{"formula": "ordered Mg0.5Zn0.5S", "sg": "Pmn21", "case": "(110) face, 10.1-Å-thick slab", "xc": "WC", "E_vac − E_VBM [eV]": 6.15}
{"formula": "ordered CdS0.6Te0.4", "sg": "R3m", "xc": "PET-MAD-S 1.6 (machine-learned potential)", "lowest Γ-point phonon frequency excluding acoustic modes (imaginary reported as negative) [1/cm]": 23.02}
{"formula": "CdHgMg4S4Se2", "sg": "Pm", "xc": "HSE06 hybrid DFT", "remark": "doubtful: it includes the strain energy of another functional's geometry", "E_form [eV atom⁻¹]": -1.17}
{"formula": "ordered In0.6Ga0.4As0.8Sb0.2", "sg": "Cm", "case": "neutral As-site vacancy (V(As)) (site 3 of 4), 30-atom cell, chemical potentials of the pure elements", "xc": "DFT-LDA", "remark": "doubtful: it includes the strain energy of another functional's geometry", "formation enthalpy [eV]": 2.78}
{"formula": "tetragonal copper cadmium germanium selenide", "case": "Se-site Sn (Sn(Se)), 1 of 16 replaced", "xc": "r2SCAN meta-GGA", "energy of substitution [eV]": 2.20}
{"formula": "Sc3NiGa3Ge2", "sg": "P-62m", "case": "(10-10) face, 11.4-Å-thick slab", "xc": "r2SCAN meta-GGA", "surface formation energy [J/m^2]": 1.02}
{"formula": "Sc6PtSn2", "sg": "P31m", "case": "neutral Sc-site vacancy (V(Sc)) (13-fold site), 27-atom cell, chemical potentials of the pure elements", "xc": "GGA-PBEsol", "formation enthalpy [eV]": 1.97}
{"formula": "Mg2Y2Cu", "sg": "C2/c", "case": "neutral Mg-site vacancy (V(Mg)), 30-atom cell, chemical potentials of the pure elements", "xc": "MACE-MPA-0 (machine-learned potential)", "formation enthalpy [eV]": 1.20}
{"formula": "Ba2Al7Ge", "sg": "P-4m2", "case": "neutral interstitial C (C(i)), 40-atom cell, chemical potentials of the pure elements", "xc": "HSE06 hybrid DFT", "remark": "doubtful: it includes the strain energy of another functional's geometry", "formation enthalpy [eV]": 1.16}
{"formula": "Ta4InC2As", "sg": "P-6m2", "case": "neutral In-on-As antisite, 32-atom cell, from the pure elements", "xc": "r2SCAN meta-GGA", "formation enthalpy [eV]": 2.13}
{"formula": "La3Bi2Te", "sg": "Immm", "case": "(001) face, 13.8-Å-thick slab", "xc": "HSE06 hybrid DFT", "calculated VBM–CBM gap [eV]": 0.00}
{"formula": "SrCaAu2Zn2", "sg": "P-3m1", "case": "(11-20) surface, 11.3 Å film", "xc": "PET-MAD-S 1.6 (machine-learned potential)", "surface formation energy [J/m^2]": 0.81}
{"formula": "BaIn4Ga3", "sg": "P4/mmm", "case": "neutral Ga-site vacancy (V(Ga)) (8-fold site), 32-atom cell, chemical potentials of the pure elements", "xc": "PET-OMat-S (machine-learned potential)", "formation enthalpy [eV]": 0.14}
{"formula": "CaMnSb2", "sg": "P4/nmm", "case": "(100) surface, 10.7 Å film", "xc": "HSE06 hybrid DFT", "remark": "not the ground state; doubtful", "work function [eV]": 4.20}
{"formula": "ordered CdS0.5Te0.5", "sg": "Pmn21", "case": "(100) face, 13.1-Å-thick slab", "xc": "PBEsol+D3", "calculated smallest direct gap [eV]": 1.261}
{"formula": "LaBiRu2O6", "sg": "Imm2", "case": "neutral Ru-site vacancy (V(Ru)), supercell of 30 atoms", "xc": "HISS", "total spin moment ms of the cell [μB]": 8, "largest local spin magnetic moment μ_spin [μB]": 1.378}
{"formula": "Ti5Nb2Au", "sg": "I4/mmm", "xc": "GGA-PBEsol", "N(E) within ~0.4 eV of EF [states/eV per atom]": 1.492}
{"formula": "WGe2", "sg": "P6222", "xc": "GGA-PBEsol", "incompressibility [GPa]": 192}
{"formula": "Ba2NiPd3P8", "sg": "P-4m2", "xc": "r2SCAN meta-GGA", "ρ [g/cm^3]": 5.530, "⟨dNN⟩ [angstrom]": 2.410, "unit cell dimension a [angstrom]": 6.727, "cell parameter along the c axis [angstrom]": 5.975, "mean bond length at the Pd site for 4-fold coordination [angstrom]": 2.375, "mean bond length at the Ni site for 4-fold coordination [angstrom]": 2.234}
{"formula": "PtAuSn4", "sg": "P4/mmm", "xc": "N12", "remark": "doubtful: it includes the strain energy of another functional's geometry", "E_form [eV atom⁻¹]": -0.31}
{"formula": "Sr3BiO6", "sg": "R-3", "xc": "HSE06 hybrid DFT", "N(E) within ~0.4 eV of EF [states/eV per atom]": 0.804}
{"formula": "MoCu5", "sg": "P4/mmm", "case": "(110) face, 5.4-Å-thick slab", "xc": "r2SCAN meta-GGA", "surface formation energy [J/m^2]": 2.13}
{"formula": "CaAg2GaS4", "sg": "I-42m", "case": "(100) face, 10.2-Å-thick slab", "xc": "r2SCAN meta-GGA", "⟨dNN⟩ [angstrom]": 2.391, "geometric slab thickness excluding atomic radii [angstrom]": 9.395, "minimum interatomic distance [angstrom]": 2.263}
{"formula": "lanthanum niobate", "sg": "Cmc21", "case": "(010) face, 14.6-Å-thick slab", "xc": "GGA-PBEsol", "calculated smallest direct gap [eV]": 2.925, "experiment": "bulk LaNbO4 (monoclinic fergusonite, C2/c): band gap 4.35 eV (powder, UV-vis diffuse reflectance)"}
{"formula": "BaSrNiH4", "sg": "Cmcm", "xc": "PBE0", "calculated VBM–CBM gap [eV]": 1.83}
{"formula": "VMoRu", "sg": "P4/nmm", "case": "vanadium-site Fe (Fe(V)), 1 of 8 replaced", "xc": "HSE03", "N(E) within ~0.4 eV of EF [states/eV per atom]": 0.548, "spin polarization near the Fermi level [%]": 8.73, "total spin moment ms of the cell [μB]": 4.162, "largest local spin magnetic moment μ_spin [μB]": 3.477}
{"formula": "MgBe2Se3", "sg": "Cc", "xc": "AM05", "remark": "doubtful: it includes the strain energy of another functional's geometry", "E_form [eV atom⁻¹]": -0.86}
{"formula": "BaCdAsF", "sg": "P4/nmm", "case": "(100) face, 6.6-Å-thick slab", "xc": "HSE06 hybrid DFT", "E_vac − E_VBM [eV]": 3.92}
{"formula": "MoNi8", "sg": "I4/mmm", "case": "(100) surface, 14.9 Å film", "xc": "GGA-PBEsol", "remark": "doubtful: the cells may be in different spin or electronic states, so their differences needn't come from the stated change", "work function [eV]": 4.94}
{"formula": "TiMo8", "sg": "I4/mmm", "case": "(110) face, 13.3-Å-thick slab", "xc": "rev-vdW-DF2", "remark": "doubtful: it includes the strain energy of another functional's geometry", "surface formation energy [J/m^2]": 3.16}
{"formula": "NiSn6Bi", "sg": "C2/m", "case": "(110) surface, 10.3 Å film", "xc": "HSE06 hybrid DFT", "N(E) within ~0.2 eV of EF [states/eV per atom]": 0.365}
{"formula": "TaMo", "case": "(001)-cut slab, thickness ≈ 11 Å, indexed as {110} in the underlying cubic cell, Ti substituted for the outermost Ta", "xc": "GGA-PBEsol", "work function [eV]": 4.58}